[HSEsol] AuNaS3 (space group C2/c, monoclinic): atomic volume = 23.6 Å³ per atom
[MACE-MPA-0 (machine-learned potential)] TlNa2PSe4 (space group I-42m, tetragonal): atomic volume = 30.1 Å³ per atom
[r2SCAN+D3(BJ)] nickel diselenide (NiSe2) (space group P-3m1, trigonal), -2.4% biaxial strain in the (0001) plane: atomic volume = 17.7 Å³ per atom [measured: unstrained NiSe2 (Pa-3): volume 17.65 Å³/atom (diffraction)]
[PET-MAD-S 1.6 (machine-learned potential)] GeSi3 (space group P-4m2, tetragonal), at 2 GPa: atomic volume = 20.3 Å³ per atom
[DFT-LDA] ZnCuRhSc (space group F-43m, cubic): atomic volume = 14.0 Å³ per atom
[DFT (PBEsol)] AgYScAl (space group F-43m): atomic volume = 21.4 Å³ per atom
[r2SCAN meta-GGA] Cd2SSe (space group P-4m2, tetragonal), +1.5% biaxial strain in the (110) plane: atomic volume = 27.3 Å³ per atom
[DFT (PBEsol)] SnZnSr (space group P63/mmc, hexagonal): atomic volume = 27.1 Å³ per atom
[DFT-LDA] thortveitite-type indium digermanate: atomic volume = 12.6 Å³ per atom [measured: volume 12.73 Å³/atom (300 K, diffraction)]
[DFT-LDA] Ir2CuZn (space group P4mm), -0.75% uniaxial strain along [100]: atomic volume = 13.0 Å³ per atom
[r2SCAN meta-GGA] Al2GaBP4 (space group Pm, monoclinic): atomic volume = 18.0 Å³ per atom
[MACE-MPA-0 (machine-learned potential)] GeSi7 (space group Cmm2): atomic volume = 21.8 Å³ per atom